DFT results

We ran HSE06 on Be3CdTe4 in I-42m and found that its calculated band gap is 2.73 eV.
When potassium hexabromopalladate (K2PdBr6) in R-3 is calculated with HSE06, the calculated direct gap E_g^dir is 1.44 eV.
We ran r2SCAN on LiSm in Pm-3m (remark: 4f moments left out) and found that its maximum local moment m_max is 0.17 μ_B, its spontaneous magnetization is 0.09 T, its absolute value of the spin polarization at E_F is 13 % and its FM stabilisation energy against the most favourable competing order is 8 meV per magnetic atom.
When K2TeSe2 in Immm is calculated with r2SCAN+rVV10, the formation energy from the elements is -0.96 eV/atom.
When F2LiNbO2 in C2 is calculated with r2SCAN+rVV10, the average volume per atom is 11.9 Å³/atom.
When chalcopyrite zinc silicon diarsenide is calculated with r2SCAN+rVV10, the electron effective mass is 0.35 m0.
When CsHg2 in Imma is calculated with r2SCAN+rVV10, the net spin moment is 0.00 μB/atom.
When KLiS in P4/nmm is calculated with r2SCAN, the density ρ is 2.01 g/cm^3, the energy relative to competing phases is -41 meV per atom and the cohesive energy is 3.22 eV/atom.
When Br6Hg3Te2Zr in P6_3mc (spin polarisation off) is calculated with r2SCAN+rVV10, the density ρ is 5.86 g/cm^3 and the cohesive energy is 2.76 eV/atom.
We ran PBEsol against the same mixture on lithium dihydrogen arsenate (LiH2AsO4) in Fdd2 (compare: mixture) and found that its formation energy with respect to competing phases (PBEsol) is 43 meV per atom.
We ran PBEsol on AuCuPdZn in Pmmm and found that its smallest principal value of the phonon-limited resistivity tensor at 300 K is 3.81 micro-ohm cm, its ratio of the largest to the smallest principal resistivity is 2.31, its phonon contribution to the electrical resistivity at 77 K (Ziman formula) is 0.93 micro-ohm cm, its phonon-limited TCR at 300 K is 0.35 % per K, its τ_Drude(300 K) is 29.2 fs and its PBEsol plasma energy is 5.82 eV.
When copper(I) tetrathiophosphate (Cu3PS4) in Pmn2_1 is calculated with HSE06, the average volume per atom is 17.6 Å³/atom. As measured, it has a volume of 17.52 Å³/atom (diffraction).
When LB4 (Li2B4O7) in P-1 is calculated with r2SCAN+rVV10, the net spin moment is 0.00 μB/atom.
We ran r2SCAN+rVV10 on Cs2I4Te in P4/mmm (remark: without LO-TO splitting) and found that its highest optical phonon frequency at Γ is 133 cm⁻¹.
When Bi2LiO6Sb in R3 is calculated with HSE06, the calculated direct gap E_g^dir is 4.62 eV, the density ρ is 7.86 g/cm^3 and the energy relative to competing phases is 39 meV per atom.
When dipotassium disilicate (K2Si2O5) in P6_3 (gap: G0W0) is calculated with the Bethe-Salpeter equation (on r2SCAN's bands, from G0W0's gap), the calculated excitation energy of the lowest bright exciton (using the G0W0 quasiparticle gap) is 6.57 eV.